Calculated properties

trigonal Ge2Si3Sn (P3m1) by SevenNet-l3i5 (machine-learned potential) (remark: without LO-TO splitting) -> top zone-centre optical mode 427 cm⁻¹
CSZr2 MAX phase (P63/mmc), neutral antisite Zr on the C sublattice, 32-atom cell, from the pure elements by PET-OMAD-S (machine-learned potential) -> E_f 9.03 eV
monoclinic AlInN4Sc2 (Cm) by LAK (remark: doubtful: it includes the strain energy of another functional's geometry) -> enthalpy of formation -1.26 eV atom⁻¹
2H-SnS2 (P-3m1), sheet, 1 layer by PBEsol+SOC -> theoretical minimum direct band gap 1.761 eV [experiment: bulk SnS2 (P-3m1): smallest direct gap 2.88 eV (optical measurement)]
(10-10) trigonal CrSe2Ti surface (P-3m1), 6.4 Å film by MACE-MPA-0 (machine-learned potential) -> surface energy σ 0.42 J/m^2
monoclinic Al3As3Ga2InP3 (Cm) by GGA-PBEsol (remark: doubtful) -> ⟨ε_∞⟩ 10.44, n_avg (long-wavelength limit, mean over directions) 3.231
tetragonal Al2InN4Sc (I-4), Sn at the In position, under -1% of biaxial strain in the (001) plane, 1 in 4 by GGA-PBEsol -> unit cell dimension a 4.640 Å, cell length c 9.241 Å, avg. dopant–NN distance (4 neighbors) 2.139 Å, relative change in volume per atom 0.473 %
monoclinic Ga2NbO8Sb (Cm) by r²SCAN -> theoretical width of the largest electronic gap close to E_F 3.269 eV, theoretical HOMO-LUMO energy gap ΔE_HL 3.269 eV
(110) zinc-blende MgSe surface (F-43m), 16.8 Å film by r²SCAN -> theoretical minimum direct band gap 3.373 eV [experiment: bulk MgSe (zinc blende, F-43m): band gap 4.05 eV (300 K)]
trigonal PtS2 (P-3m1) by optB88-vdW -> theoretical bandgap energy 0.00 eV [experiment: band gap 0.95 eV]
AlCTi2 MAX phase by GGA-PBE -> average DOS within approximately ±0.4 eV of the Fermi level 0.386 states/eV per atom
(100) tetragonal HfO4Ti surface (P-421m), 7.1 Å film by GGA-PBEsol -> electron affinity χ 4.95 eV
tetragonal F4GaK (I-4m2) by PET-MAD-S 1.6 (machine-learned potential) -> cell volume per atom 15.7 Å3/atom [experiment: F4GaK (Pnma): volume 14.56 Å³/atom (diffraction)]
trigonal AlGa3In2P6 (P3m1), neutral Ga vacancy (site 3 of 3), 36-atom cell by RPBE+D3 -> theoretical width of the largest electronic gap close to E_F 0.942 eV, theoretical HOMO-LUMO energy gap ΔE_HL 0.000 eV
monoclinic BiCl4Na (C2/m), nanosheet, 2 layers by DFT-LDA -> ionization energy 7.72 eV
(111) AuCu3-type LaPd3 surface, 4.8 Å film by GGA-PBEsol -> surface energy σ 1.23 J/m^2
orthorhombic NiPtW (Imm2) by GGA-PBEsol -> average DOS within approximately ±0.2 eV of the Fermi level 0.580 states/eV per atom, mean Fermi velocity ⟨v_F⟩ 4.578 10⁵ m/s
Sc4InN5 (Immm) by SevenNet-0+D3(BJ) (machine-learned potential) -> bulk modulus B 193 GPa
Sc3BiO4Se2 (Amm2) by GGA-PBE -> enthalpy of formation -2.35 eV atom⁻¹
(11-20) hexagonal HfN2Zr surface (P-6m2), 6.3 Å film by GGA-PBEsol -> work function 3.86 eV
Hf3ZrO8 (P-42m), Sc substituting for Hf (site 2 of 2), 1 in 6 by HSE -> theoretical width of the largest electronic gap close to E_F 5.599 eV, theoretical HOMO-LUMO energy gap ΔE_HL 0.000 eV, maximum site-projected spin moment 0.078 μ_B
trigonal Cd2HgSeTe2 (P3m1) by PET-OMAD-S (machine-learned potential) -> softest optical mode frequency at q = 0 (negative if unstable) 21.57 cm⁻¹
hexagonal HfS2Te2W (P-6m2), Bi at the Te position, 1 in 8 by PBE+D3(BJ) -> average DOS within approximately ±0.4 eV of the Fermi level 0.381 states/eV per atom
monoclinic AlN3Sc2 (C2/m) by PET-OMat-S (machine-learned potential) -> enthalpy of formation -1.65 eV atom⁻¹
trigonal Br6PbZr (P312), nanosheet, 2 layers by r2SCAN+D3(BJ) -> theoretical bandgap energy 3.00 eV
WNbGeSi3 (Pm) by GGA-PBEsol -> enthalpy of formation -0.43 eV atom⁻¹
zinc-blende NSc by GGA-PBE -> cell volume per atom 14.7 Å3/atom [experiment: NSc (Fm-3m): volume 10.94 Å³/atom (diffraction)]
Ba2CaWO6 (I4/m), neutral O vacancy (6-fold site), 30-atom cell by r²SCAN (remark: doubtful) -> theoretical width of the largest electronic gap close to E_F 2.554 eV [experiment: undoped Ba2CaWO6 (I4/m): band gap 3.6 eV (powder, diffuse reflectance)]
trigonal Mg3P2 (P-3m1), neutral O interstitial, 30-atom cell, Mg-rich by SevenNet-l3i5 (machine-learned potential) -> E_f -2.41 eV
monoclinic AlInN5Sc3 (Cm), Ga at the Sc position (site 1 of 3), 1 in 9 by revPBE -> theoretical width of the largest electronic gap close to E_F 1.449 eV, theoretical HOMO-LUMO energy gap ΔE_HL 1.449 eV
trigonal C6Ge2PbSi3 (P31m) by GFN1-xTB (tight binding) -> polycrystalline shear wave velocity 4.343 km/s, Debye temperature Θ_D from the average sound velocity 620.0 K
monoclinic Ag3Cr3S2SeTe3 (Cm) by PET-OMat-S (machine-learned potential) -> highest phonon frequency at q = 0 for the cell used in the calculation 253.2 cm⁻¹, E_mix (ref. AgCrSeTe and AgCrSTe, both R3m) -0.503 meV atom⁻¹